crystal & symmetry & system & theory & remark & result & measured \\
\hline
HfTaCN & P1 & neutral Ta vacancy (site 2 of 3), 24-atom cell, from the pure elements & DFT-PBEsol & - & ΔEf 5.2 eV & - \\
4H-stannic sulfide & - & 2D form, 2L & HSE06@PBE & - & calculated band gap Eg 2.2 eV & bulk SnS2 (4-layer polytype, P63mc): band gap = 2.22 eV (optical absorption) \\
Ti2ZnSn & Pmmm & (110) surface, 11.8 Å film & DFT-PBE & - & calculated band gap Eg 0.0 eV & - \\
orthorhombic Ti₃ZrN₄ & Cmmm, #65 & - & DFT (LDA) & - & calculated band gap Eg 0.0 eV & - \\
α-quartz SiO2 & P3221 & (0001) surface, 9.1 Å film & WC & - & calculated band gap Eg 4.0 eV & bulk SiO2 (quartz, P3121): band gap = 9.0 eV (approximate) \\
boron monophosphide & - & (110) surface slab, slab thickness of about 8 Å & DFT (r2SCAN) & - & ionization energy 5.9 eV & - \\
alpha-Ga2O3 & R-3c & - & DFT-PBE & - & formation energy -1.8 eV per atom & Ga2O3 (C2/m): formation enthalpy = -1089 kJ/mol (298.15 K) \\
orthorhombic dinickel silicide & Pnma, #62 & (010) surface, film thickness 7.4 Å & SevenNet-0 (machine-learned potential) & - & specific surface energy 1.7 J/m2 & - \\
double perovskite InAgCs₂F₆ & - & (110) surface, film thickness 9.6 Å & PBE+D3 & - & ionization energy 5.9 eV & - \\
trigonal GaAlP₂ & P3m1, #156 & - & DFT-PBE & - & volume 21 Å³/atom & - \\
trigonal HgMnSeTe & P3m1, #156 & (11-20) surface, film thickness 8.8 Å & rev-vdW-DF2 & not the ground state & largest local spin magnetic moment μ_spin 4.224 μB & - \\
tetragonal MnKAs & P4/nmm, #129 & neutral As-on-Mn antisite defect, 24-atom supercell, elemental reference states & DFT-PBE & doubtful: it includes the strain energy of another functional's geometry & ΔEf 1.9 eV & - \\